First-principles data

[r2SCAN with HSE06 band edges] monoclinic strontium dialuminate (space group C2/c) (remark: only lower bounds): p-type limit of E_F − E_V = 0.59 eV, n-type doping limit (E_CBM − E_F) = -0.36 eV
[r2SCAN on a learned potential's paths] La3Si2O8Cl (space group C2/c), La migration by the vacancy mechanism, charge: 3, path: the easiest that leads in all three directions: 3D migration barrier = 2.80 eV
[r²SCAN] monoclinic Sc5SiSe5(010) surface (space group C2/m), Sc5SiSe5-terminated, with Sc5SiSe5 beneath: tensile surface stress τ averaged over in-plane directions = 1.3 N/m
[HSE] Sn0.762Mo0.238S2 (space group P-3m1), random alloy: calculated energy band gap = 0.77 eV
[r²SCAN] monoclinic SrCa4O5 (space group C2/m), electron self-trapping (remark: no self-trapped carrier was found): polaron self-trapping energy = 0.00 eV
[r²SCAN] beta-silicon nitride (space group P6_3/m), Ge–Ge complex (Ge_Si–Ge_Si) (remark: Ge_Si–Ge_Si(-4) has rearranged away from the named sites; Ge_Si–Ge_Si(-4) may not be converged; some electrons of Ge_Si–Ge_Si(-4) may be the host's own): metastable transition level (3−/4−) above E_v = 4.02 eV
[HSE] layered hexagonal MgMoN2, Mg monovacancy: acceptor level (0/−) above E_v = 0.03 eV, acceptor level (0/−) below E_c = 1.22 eV, double acceptor level (−/2−) above E_v = 0.10 eV, double acceptor level (−/2−) below E_c = 1.14 eV
[r2SCAN+rVV10 with HSE06 band edges] monoclinic Si2Se3S (space group Cm), substitutional Fe on the Si site, in the growth that favours it most (remark: further charges may be stable): formation energy (charge +1, Fermi level at VBM) = 1.06 eV, formation energy (charge 0, Fermi level at VBM) = 1.20 eV, formation energy (charge -1, Fermi level at VBM) = 2.26 eV, formation energy (charge -2, Fermi level at VBM) = 5.33 eV
[HSE] bulk 2H-molybdenum disulfide, interstitial B (B_i) diffusion, singly positive: migration barrier within the (0 0 1) plane = 0.52 eV
[r²SCAN] triclinic Cu4NiSi2S7(-111) surface (space group P1), Cu-terminated, with S and SiS beneath, from the bulk band edges: conduction band minimum below the vacuum level = 5.27 eV
[r²SCAN] monoclinic Ca2NiZn(10-1) surface (space group P2_1/m), terminated by 2 Ca, with Zn beneath: tensile surface stress τ averaged over in-plane directions = 0.5 N/m
[RPA+ on r2SCAN's orbitals] anatase titanium dioxide, interstitial Sn (Sn_i) diffusion, net charge +4 (remark: In r2SCAN a form with the displaced host atom further from the guest, or the host further rearranged, lies up to 0.2 eV below the lowest compact form; this method missed its lab check): E_m (3D) = 1.39 eV
[r2SCAN with HSE06 band edges] orthorhombic bismuth metasilicate (space group Cmc2_1), Si monovacancy: no. of unpaired e⁻ (charge +4) = 0.00, no. of unpaired e⁻ (charge +3) = 1, no. of unpaired e⁻ (charge +2) = 0.00, no. of unpaired e⁻ (charge +1) = 1, no. of unpaired e⁻ (charge 0) = 2, no. of unpaired e⁻ (charge -1) = 1
[r2SCAN+U] zincochromite (zinc chromite): volume = 10.3 Å³/atom; vs measured: volume 10.32 Å³/atom (298 K, diffraction)
[r²SCAN] tetragonal Sr3Ti2O5F4(101) surface (space group I4/mmm), F-terminated, with TiO beneath and, on the other side, F-terminated, with Sr beneath: mean E_surf = 0.88 J m⁻², mean direction-averaged surface stress (tensile positive) = 1.3 N/m
[r²SCAN] MnCoAs (space group Pnma), (001) surface, ending in Mn over As: tensile surface stress τ averaged over in-plane directions = 1.5 N/m
[DD-RSH-CAM] rhombohedral lead sesquioxide (space group R-3), O monovacancy: transition level (2+/0) above E_v = 1.45 eV, transition level (2+/0) below E_c = 1.38 eV, transition level (0/2−) above E_v = 2.27 eV, transition level (0/2−) below E_c = 0.56 eV
[r²SCAN] orthorhombic SrIrIn6(100) surface (space group Pmma), terminated by half a plane of In, with In beneath: tensile surface stress τ averaged over in-plane directions = 0.1 N/m
[r2SCAN+rVV10] tetragonal MgHgCd2S4(110) surface (space group I-42m), MgHgS2-terminated, with Cd2S2 beneath, from the bulk band edges: VBM depth below vacuum = 6.30 eV
[HSE] hexagonal GST-147(0001) surface (space group P-3m1), Te-terminated, with Sb, Te and Ge beneath, from the bulk band edges: conduction band minimum below the vacuum level = 4.14 eV
[HSE] monoclinic LaCuTeS (space group P2_1/c), substitutional N on the S site: acceptor level (0/−) above E_v = 0.01 eV, acceptor level (0/−) below E_c = 1.05 eV
[r2SCAN with HSE06 band edges] NdMoO4Br (space group P-1), Nd vacancy, site 2i at 0.14 0.13 0.73: number of unpaired spins in the +1 charge state (4f electrons not counted) = 0.00, number of unpaired spins in the -1 charge state (4f electrons not counted) = 0.00, number of unpaired spins in the -2 charge state (4f electrons not counted) = 1, number of unpaired spins in the -3 charge state (4f electrons not counted) = 0.00
[HSE] tetragonal MgHg4S5(100) surface (space group I-4m2), MgHg4S5-terminated, with MgHg4S5 beneath, from the bulk band edges: conduction band minimum below the vacuum level = 5.31 eV
[r2SCAN with HSE06 band edges] Zn3BeS4 (space group I-42m), S vacancy (remark: further charges may be stable): FWHM at room temperature of the luminescence from electron capture by a centre of charge +2 = 0.52 eV
[r²SCAN] double perovskite Ca2AlTaO6(010) surface, terminated by half a plane of O, with half a plane of O, Ca, O, AlTa, O, Ca and 2 O beneath: surface energy per unit area = 1.57 J m⁻²
[r²SCAN] AlB2-type gadolinium diboride(10-10) surface, terminated by half a plane of Gd, with B beneath: μ_loc (topmost Gd atoms) = 7.05 Bohr magnetons
[r²SCAN] Sr2Cu(BO3)2 (space group P21/c): total magnetic moment per atom = 0.09 μB/atom
[r2SCAN with HSE06 band edges] monoclinic Tb3ONSe2 (space group C2/m), substitutional C on the O site (remark: further charges may be stable): no. of unpaired e⁻ (charge +4) = 0.00, no. of unpaired e⁻ (charge 0) = 2, no. of unpaired e⁻ (charge -1) = 1, no. of unpaired e⁻ (charge -2) = 0.00
[HSE] CdTe0.486S0.514 (space group F-43m), configurationally random alloy: calculated energy band gap = 1.56 eV
[r²SCAN] cuprite cuprous oxide, interstitial H (H_i) diffusion, singly negative (remark: The lowest form's or the saddle's largest moves, in the smaller cell and then in HSE06, add up to over 0.8 Å, so HSE06's value is less sure): E_m (3D) = 0.22 eV
[HSE] tetragonal Sr2MgRhO6(001) surface (space group I4/m), Sr2O2-terminated, with MgRhO4 beneath, from the bulk band edges: conduction band minimum below the vacuum level = 4.29 eV
[DD-RSH-CAM] cubic ZnSc2S4 (space group Fd-3m), antisite Zn on the S sublattice: double donor level (2+/+) above E_v = 1.96 eV, double donor level (2+/+) below E_c = 0.07 eV, donor level (+/0) above E_v = 2.01 eV, donor level (+/0) below E_c = 0.02 eV